How well do first-principles methods describe KGe (P-43n)?

Volume: calculated: r2SCAN 32.49 Å³/atom | experiment: 32.65 Å³/atom (296 K, diffraction)
Density: calculated: r2SCAN 2.85 g/cm³ | experiment: 2.78 g/cm³ (cubic); 2.85 g/cm³ (cubic, X-ray density)